LuBi2FeO6 (R-3), at 20 GPa
functional: CHGNet 0.3.0 (machine-learned potential)
volume: 12 Å³/atom

LiNi2F6 (P42nm)
functional: PBE+U
volume: 11 Å³/atom

praseodymium cuprate (I4/mmm, #139)
functional: PBEsol
lattice constant a: 3.910 Å
lattice constant c: 11.71 Å
density: 7.594 g/cm³
mean distance to the nearest neighbour: 2.158 Å
experiment: a = 3.961, c = 12.22 Å (298 K, powder XRD)

tetrataenite (NiFe)
functional: PBEsol
volume: 11 Å³/atom
experiment: volume 11.49 Å³/atom (diffraction)

SnPtS4 (P2/m, #10), (001) biaxial strain, ε = -1%
functional: PET-OMAD-S+D3(BJ) (machine-learned potential)
energy relative to the unstrained cell: 1.285 meV/atom
mean in-plane stress, positive in tension: -1.119 GPa

LiAlC2O6 (R-3, #148)
functional: MACE-MPA-0 (machine-learned potential)
bulk modulus: 73 GPa

ordered Zn2Ge0.5Si0.5O4 (I-4, #82), under uniaxial strain of -1% in the [110] direction
functional: PBE
lattice constant c: 6.666 Å
density: 4.796 g/cm³
mean distance to the nearest neighbour: 1.791 Å
shortest distance from Ge to its first shell of neighbours: 1.776 Å
longest distance from Ge to its first shell of neighbours: 1.778 Å
mean transverse strain: 0.339 %

beta′-CdAg
functional: PBE
density of states within about 0.2 eV of the Fermi level: 0.252 states/eV per atom
mean Fermi velocity: 14.72 10⁵ m/s

Ta4VCN4 (Cm, #8)
functional: PBEsol
remark: doubtful: it includes the strain energy of another functional's geometry
energy of formation: -1.3 eV/atom

NiAs-type molybdenum mononitride, [11-20], [0001] shear strain component = +6.75%
functional: SCAN
density of states within about 0.2 eV of the Fermi level: 0.459 states/eV per atom
mean Fermi velocity: 6.877 10⁵ m/s

hafnium germanate (Pnc2, #30)
functional: PBE
remark: doubtful
hole mass (harmonic mean over directions): 1.664 m_e

ordered MgS0.5Te0.5 (R3m, #160)
functional: PBEsol
remark: without LO-TO splitting
top optical phonon: 344 cm-1

Al2PBi (P3m1, #156), (11-20) biaxial strain, ε = +0.8%
functional: PBEsol
calculated band gap: 0.0 eV

In2NSb (Pmn21)
functional: PBE
density: 6.289 g/cm³
mean distance to the nearest neighbour: 2.361 Å
lattice constant a: 3.951 Å
lattice constant b: 8.567 Å
lattice constant c: 5.701 Å
mean distance from the N site to its 4 nearest neighbours: 2.249 Å

ZrTiGe2 (P-6m2), started as P3m1
functional: PBE
density of states within about 0.2 eV of the Fermi level: 0.238 states/eV per atom
energy relative to the P-6m2 structure: 0.37 meV/atom

VBiO2F2 (C2/c, #15)
functional: r2SCAN
largest spin moment on one atom: 1.860 μB

Ca3Ru2NiO9 (Cmcm, #63)
functional: PBE+U
lattice constant a: 5.597 Å
lattice constant b: 9.399 Å
lattice constant c: 13.72 Å

ZrVN2 (P4/mmm, #123)
functional: LDA
density of states within about 0.2 eV of the Fermi level: 0.731 states/eV per atom
mean Fermi velocity: 4.599 10⁵ m/s
largest spin moment on one atom: 0.000 μB

tantalum(III) nitride (P63mc, #186)
functional: optB86b-vdW
energy of formation: -0.9 eV/atom
experiment: TaN (phase not stated): formation enthalpy -58.2 kcal/mol (298 K)

K2NiGaAs2 (Cmce, #64)
functional: PBE
net moment: 0.0 μB/atom

Sr6CN2S (P4/mmm, #123)
functional: PBEsol
remark: without LO-TO splitting
top optical phonon: 453 cm-1

zinc aluminum sulfide, isolated sheet
functional: PBEsol
lattice constant a: 3.627 Å
mean distance to the nearest neighbour: 2.267 Å
height between the outermost atoms: 9.007 Å

GaAl2N3 (P3m1, #156), P3m1 chemical order, 33% hetero-pairs
functional: LDA
energy relative to the P3m1 order with 17% unlike pairs: 1.023 meV/atom

CdZn2Sc2O6 (R3m, #160)
functional: r2SCAN
hole mass (harmonic mean over directions): 1.026 m_e